DFT-PBE gives Ti₃AlN (Pm3̄m, no. 221) (at 3 gigapascals) a computed band-gap energy of 0.00 eV.

DFT (r2SCAN) predicts that a nanosheet of GeP (germanium phosphide) (strained -1% along both in-plane axes) has a computed band-gap energy of 2.00 eV.

PBE+SOC gives β-quartz germanium dioxide (P6₂22, no. 180) (at 6 gigapascals) a computed band-gap energy of 3.43 eV. Experiment gives GeO2 (rutile, P42/mnm) at ambient pressure a band gap of 4.68 eV (10 K, optical absorption).

HSE06@PBE predicts that SnGeSiS₆ (Cc, no. 9) (-1% biaxial strain parallel to (001)) has a computed band-gap energy of 2.79 eV.